Compound; Space group; System; Method; Remark; Result; observed
rhombohedral ordered Mg0.8Zn0.2S; R3m; -; PBEsol; without LO-TO splitting; maximum zone-center phonon frequency (no LO-TO splitting) 410 1/cm; -
Al2Pt; I4/mcm; -; EAM (force field); doubtful: it relaxed to a cell whose proportions differ from the given one's by over 8%; cell volume per atom 16.7 Å3/atom; Al2Pt (Fm-3m): volume 17.20 Å³/atom (diffraction)
trigonal MgZrTeO6; P312; +1% (11-20) biaxial strain; PET-MAD-S 1.6+D3(BJ) (machine-learned potential); -; cell volume per atom 12.1 Å3/atom; -
rhombohedral Ga3B2As5; R3m; -; optB86b-vdW; -; cell volume per atom 19.4 Å3/atom; -
rhombohedral Ag2SnCl6; R-3; -; HSE06; -; calculated direct band gap 3.344 eV; -
NaBa2O6I; Fm-3m; -; HSE06; -; calculated band-gap energy 4.56 eV; -
tetragonal Ir3PtCu4; P4/mmm; -; MS1; doubtful: it includes the strain energy of another functional's geometry; ΔH_f 0.20 eV atom⁻¹; -
cubic MnIrCoPb; F-43m; under 12 GPa pressure; HISS; without LO-TO splitting; maximum zone-center phonon frequency (no LO-TO splitting) 233 1/cm; -
tetragonal Mg4NiTl; I422; -; r2SCAN; -; cell volume per atom 20.1 Å3/atom; -
TiN; P-6m2; -; OFR2; -; cell volume per atom 9.7 Å3/atom; TiN (Fm-3m): volume 9.49 Å³/atom (diffraction)
hexagonal Nb2ZnC; P6_3/mmc; +2% (10-10) biaxial strain; r2SCAN; -; cell volume per atom 14.9 Å3/atom; -
orthorhombic Ti3Pt3SnSi2; Imm2; -; r2SCAN; -; calculated direct band gap 1.178 eV; -